When undoped GaAgO2 (R-3m) is measured, the optical gap is 2.38 eV (optical onset). Calculations on Bi incorporated on the Ag sublattice in delafossite GaAgO₂ [R-3m, #166] (1/13 substitution) with r²SCAN yield a theoretical maximum gap around the Fermi energy of 0.784 eV and a theoretical occupied-unoccupied gap of 0.325 eV.